DFT results

Q: What does PBEsol give for PbGeZrTiO6 (Pmm2)?
A: The hole effective mass m_h* harmonically averaged over directions is 0.680 m0.

Q: What does RPBE give for MnCu7As4 (P-42m) (under an applied pressure of 1 GPa)?
A: The mean density of states in a window of roughly ±0.4 eV centred on E_F is 0.344 states/eV per atom, the spin polarization near the Fermi level is 27.03 % and the highest spin magnetic moment among all atomic sites is 3.088 Bohr magnetons.

Task: estimate the rigid-ion Morse (force field) result for cubic barium zirconium oxide (Pm-3m) (remark: without LO-TO splitting).
Answer: ω_max(Γ) 815 cm⁻¹
In experiments on BaZrO3 (Pm-3m), the highest zone-centre phonon is 516 cm⁻¹ (cubic perovskite, single crystal, infrared reflectivity with Kramers-Kronig analysis).

Task: estimate the SevenNet-0 (machine-learned potential) result for K2SnCSiO7 (P21/m) (remark: without LO-TO splitting).
Answer: ω_max(Γ) 1658 cm⁻¹

Q: What does PBEsol give for TaNbCN (P-6m2) (+2% biaxial strain in the (0001) plane)?
A: The lattice parameter a is 3.037 angstrom, the length of lattice vector c is 11.34 angstrom, the calculated density is 10.99 g/cc, the average distance from each atom to its closest neighbor is 2.233 angstrom, the minimum first-shell coordination distance d_min of Nb is 2.233 angstrom and the longest Nb bond length in the first coordination shell is 2.282 angstrom.

Q: What does PBEsol give for ZrMg2O4 (Imma) (+3% strain applied along the [010] axis)?
A: The CBM effective mass is 1.32 m0.

Q: What does PBE give for WMoO6 (P4mm) ((001)-plane biaxial strain: -2.4%, cell clamped out of plane) (remark: doubtful)?
A: The energy relative to the unstrained structure is 25.58 meV per atom.

Task: estimate the SevenNet-l3i5+D3(BJ) (machine-learned potential) result for NbTaLiNaO6 (R3).
Answer: B_0 88 GPa

Task: estimate the PBEsol result for NiNaSe2 (C2/c) ((001)-plane biaxial strain: +2%, cell clamped out of plane).
Answer: average distance from each atom to its closest neighbor 2.495 angstrom, minimum first-shell coordination distance d_min of Ni 2.283 angstrom and longest Ni bond length in the first coordination shell 2.323 angstrom

Q: What does r2SCAN give for Ti (Im-3m) (at 5 GPa)?
A: The mean density of states in a window of roughly ±0.2 eV centred on E_F is 2.080 states/eV per atom and the mean magnitude of the group velocity on the Fermi surface is 3.176 10⁵ m/s.

Q: What does PBEsol give for MoHfN2 (P-3m1) (remark: doubtful)?
A: The mean magnitude of the group velocity on the Fermi surface is 3.477 10⁵ m/s.

Q: What does PBE give for SnGe4S2Se3 (R3m) (remark: without LO-TO splitting)?
A: The ω_max(Γ) is 246 cm⁻¹.

Q: What does PBE+D3(BJ) give for GeSiC2 (P-6m2) (+1% strain along the [0001] axis, no transverse cell relaxation) (remark: without LO-TO splitting)?
A: The ω_max(Γ) is 920 cm⁻¹.

Task: estimate the PET-OMAD-S (machine-learned potential) result for Al5Nb (P6_322).
Answer: cell volume per atom 15.9 A^3/atom

Q: What does rVV10 give for CdCl2-type CoCl2 (R-3m) (+0.8% uniaxial strain along [11-20]) (remark: without LO-TO splitting)?
A: The ω_max(Γ) is 248 cm⁻¹.

Task: estimate the SevenNet-l3i5 (machine-learned potential) result for Ni11PdFe2Mn2 (Amm2) ((100)-plane biaxial strain: +2%, cell clamped out of plane).
Answer: energy relative to the unstrained structure 10.27 meV per atom and average in-plane stress (tensile positive) 7.042 GPa

Task: estimate the PBE+D3(BJ) result for Nb2Mo2S5Se3 (P3m1) (+1.6% biaxial strain in the (0001) plane).
Answer: energy relative to the unstrained structure 6.516 meV per atom and average in-plane stress (tensile positive) 3.588 GPa

Q: What does r2SCAN give for Zn4SSeTe2 (P3m1)?
A: The lattice parameter a is 4.119 angstrom, the length of lattice vector c is 13.50 angstrom, the calculated density is 5.255 g/cc and the average distance from each atom to its closest neighbor is 2.474 angstrom.

Q: What does r2SCAN give for monoclinic zirconium(IV) oxide?
A: The Hill shear modulus is 91.92 GPa, the polycrystalline Young's modulus (Hill) is 237.4 GPa, the isotropic Poisson ratio (VRH) is 0.291, the longitudinal acoustic velocity (polycrystalline average) is 7.350 km s⁻¹ and the shear sound speed (polycrystalline) is 3.989 km s⁻¹.
As measured, it has a shear modulus of 97 GPa (baddeleyite), a Young's modulus of 240 GPa (monoclinic, ceramic) and a Poisson's ratio of 0.3 (monoclinic, ceramic). As measured, ZrO2 (phase not stated) has a longitudinal speed of sound of 7020 m/s (ceramic, sample density 5.70 g/cm3) and a transverse speed of sound of 3660 m/s (ceramic, sample density 5.70 g/cm3).

Q: What does rVV10 give for MoTaS4 (P-3m1) ((10-10) biaxial strain, ε = +1.6%)?
A: The mean density of states in a window of roughly ±0.4 eV centred on E_F is 0.319 states/eV per atom.

Task: estimate the r2SCAN+SOC result for PbK4P2 (R-3m).
Answer: mean density of states in a window of roughly ±0.2 eV centred on E_F 0.881 states/eV per atom

Q: What does rev-vdW-DF2 give for TlCs4F5 (C2/m)?
A: The hole effective mass m_h* harmonically averaged over directions is 7.227 m0.

Q: What does revPBE give for MoW2 (P-3m1) ((0001) biaxial strain, ε = +3%)?
A: The mean density of states in a window of roughly ±0.2 eV centred on E_F is 0.515 states/eV per atom and the mean magnitude of the group velocity on the Fermi surface is 7.270 10⁵ m/s.

Q: What does PBEsol give for MgCdTe2 (P3m1) ((0001) biaxial strain, ε = -0.8%)?
A: The hole effective mass m_h* harmonically averaged over directions is 0.285 m0, the energy relative to the unstrained structure is 0.999 meV per atom and the average in-plane stress (tensile positive) is -0.540 GPa.

Q: What does PBEsol give for molybdenum monosulfide (P6_3/mmc)?
A: The calculated density is 7.591 g/cc, the average distance from each atom to its closest neighbor is 2.485 angstrom, the lattice parameter a is 3.023 angstrom, the length of lattice vector c is 7.075 angstrom and the average of the 6 shortest interatomic distances from the S site is 2.485 angstrom.

Task: estimate the HSE06@PBE result for a sheet of InBi2SbS6 (remark: doubtful).
Answer: electron affinity χ 4.62 eV

Q: What does PBEsol give for strontium hafnium oxide (Imma)?
A: The lattice parameter a is 5.756 angstrom, the b is 8.087 angstrom, the length of lattice vector c is 5.777 angstrom, the calculated density is 7.758 g/cc, the average distance from each atom to its closest neighbor is 2.153 angstrom and the minimum first-shell coordination distance d_min of Sr is 2.497 angstrom.
As measured, SrHfO3 (orthorhombic perovskite, Pnma) has a density of 7.6 g/cm³.

Task: estimate the LDA result for AlInSc2O6 (R3).
Answer: formation energy per atom -3.28 eV/atom

Task: estimate the PBE result for GeTi3O8 (Pmmm).
Answer: CBM effective mass 0.56 m0

Task: estimate the PBE+U result for Zn4Pd4LaEu2 (Immm).
Answer: highest spin magnetic moment among all atomic sites 6.720 Bohr magnetons

Task: estimate the r2SCAN result for yttrium sesquioxide (Pbcn).
Answer: lattice parameter a 8.323 angstrom, b 5.764 angstrom, length of lattice vector c 5.879 angstrom, calculated density 5.318 g/cc and average distance from each atom to its closest neighbor 2.235 angstrom
When Y2O3 (cubic, Ia-3) is measured, the density is 5.03 g/cm³ (X-ray density).

Task: estimate the rev-vdW-DF2 result for CrWO6 (P2_1/m) ((001) biaxial strain, ε = +3%).
Answer: hole effective mass m_h* harmonically averaged over directions 1.961 m0, energy relative to the unstrained structure 11.29 meV per atom and average in-plane stress (tensile positive) 4.842 GPa